Computed values

hafnium(IV) selenide (P-3m1), point defect As_Se, -0.75% biaxial strain in the (0001) plane, 1/18 doping by PET-OMAD-S+D3(BJ) (machine-learned potential) -> energy of substitution 1.87 eV
MgZnO2 (P3m1), (11-20) face, d_slab = 9.8 Å by BLYP -> valence band maximum below the vacuum level 5.51 eV
BaSrZn2O2S2 (Amm2), (010) surface, 5.8 Å film by PBEsol -> theoretical energy gap 1.99 eV
Fe3PtPdNi (Amm2), (010) surface, 3.7 Å film by PBEsol -> net magnetic moment μ 1.78 μ_B/atom
NbOI2 (C2), sheet, 1 layer by LDA -> theoretical energy gap 0.70 eV [experimental value: NbOI2 (C2): optical gap 1.74 eV (nanostructure, 100 nm, optical absorption)]
diantimony trisulfide, 2D sheet by SCAN -> electron affinity χ 4.27 eV
Ti3TaNbRu5 (Pm) by AM05+SOC (remark: doubtful: it includes the strain energy of another functional's geometry) -> heat of formation -0.52 eV atom⁻¹
Mn3CoPt2Ni2 (C2/m) by SevenNet-0 (machine-learned potential) (remark: doubtful: it relaxed to a cell whose proportions differ from the given one's by over 8%) -> K_0 140 GPa
antimony monophosphide (Aem2), 2D sheet, 4 layers thick by LDA (remark: doubtful) -> WF 4.18 eV
Ti6Ni7Ga16 (Fm-3m) by optB88-vdW -> DOS near E_F (about ±0.4 eV) 0.445 states/eV per atom
Nb4CN2 (I-4m2) by r²SCAN+SOC -> theoretical energy gap 0.00 eV
Cu2GaBSe4 (I-4) by PBE+D3(BJ) -> heat of formation -0.27 eV atom⁻¹
PbGeBr2I2 (P2/m), 2D sheet, 2 layers thick by HSE03 -> theoretical smallest valence-to-conduction band gap at the same k-point 2.753 eV
Al2InGa3N6 (P31m) by PET-MAD-S 1.6 (machine-learned potential) -> isotropic shear modulus μ (Hill approximation) 106.4 GPa, polycrystalline Young's modulus (Hill) 268.2 GPa, single-crystal elastic constant C11 342.8 GPa, single-crystal elastic constant C12 124.7 GPa, single-crystal elastic constant C13 96.55 GPa, single-crystal elastic constant C33 355.2 GPa
Ni (Fm-3m) by PBEsol -> DOS near E_F (about ±0.4 eV) 1.532 states/eV per atom, spin polarisation in the vicinity of the Fermi level -63.84 %, isotropic shear modulus μ (Hill approximation) 111.9 GPa, polycrystalline Young's modulus (Hill) 289.4 GPa, single-crystal elastic constant C11 326.5 GPa, single-crystal elastic constant C12 186.7 GPa [experimental value: shear modulus 78.5 GPa (293 K), Young's modulus 215 GPa (purity above 98%), C11 247 GPa (cubic, single crystal, 298 K), C12 147.3 GPa (cubic, single crystal, 298 K)]
anatase-type ZrO2 (I41/amd), (110) surface, 4.2 Å film by SevenNet-0 (machine-learned potential) -> surface energy 1.60 J/m^2 [experimental value: ZrO2 (phase not stated): mean surface energy 0.6 J/m²]
AuZr2 (I4/mmm) by LDA -> average volume per atom 20.1 Å3/atom [experimental value: volume 20.52 Å³/atom (diffraction)]
Co3NiSi2 (P21/m), (010) surface, 5.5 Å film by LDA -> WF 5.22 eV
Li4OI2 (I4/mmm), 2D sheet, 3 layers thick by PBE+D3(BJ) -> average nearest-neighbour interatomic distance 2.188 angstrom, thickness between the outermost atoms 19.81 angstrom, average interlayer distance d 7.537 angstrom
MoAsF (R3m), sheet, 2 layers by LAK (remark: doubtful) -> valence band maximum below the vacuum level 5.94 eV
GeSb2Se2Te2 (R3m) by LDA -> electron band mass 0.13 m_e
α-LiH2N, point defect V_Li[0] (4-fold site), 32-atom simulation cell by HSE06 -> theoretical widest gap in the density of states around E_F 3.962 eV, theoretical energy gap between occupied and unoccupied states 0.000 eV, total magnetization of the cell 1 μB, highest spin moment of any atom 0.176 μB
TiSnO4 (Cmmm), (100) face, d_slab = 10.0 Å by HSE06 -> theoretical energy gap 2.49 eV
CdHgZn3S5 (R3m) by PBEsol -> lowest ω_opt(Γ) (< 0 if imaginary) 26.34 cm-1
Mn6Fe6Ga2AsP (I-42m) by PBE -> DOS near E_F (about ±0.4 eV) 0.709 states/eV per atom, spin polarisation in the vicinity of the Fermi level -3.27 %, highest spin moment of any atom 2.038 μB
Y3As2P (Immm) by SCAN -> DOS near E_F (about ±0.4 eV) 0.095 states/eV per atom
Nb2W3 (C2/m), (110) face, d_slab = 12.8 Å by PBEsol -> average nearest-neighbour interatomic distance 2.669 angstrom, film thickness (nucleus to nucleus) 11.50 angstrom, shortest nearest-neighbor distance 2.546 angstrom
Bi2Sb2SeTe5 (C2/m), sheet, 1 layer by r²SCAN+rVV10 -> theoretical smallest valence-to-conduction band gap at the same k-point 1.179 eV
InGaNAs (P3m1), point defect Ge_N, +2.4% biaxial strain in the (0001) plane (indexed on the ordered cell), 1 in 9 by LAK -> DOS near E_F (about ±0.4 eV) 0.218 states/eV per atom
Al2CO (Ima2), (100) surface, 7.9 Å film by LDA -> valence band maximum below the vacuum level 5.13 eV
HgZnSe2 (P3m1), (11-20) face, d_slab = 8.3 Å by HSE06 -> theoretical energy gap 2.13 eV
Ni3Sn2Sb2 (C2/m), (001) face, d_slab = 15.5 Å by PBE -> average nearest-neighbour interatomic distance 2.570 angstrom, film thickness (nucleus to nucleus) 13.63 angstrom, shortest nearest-neighbor distance 2.448 angstrom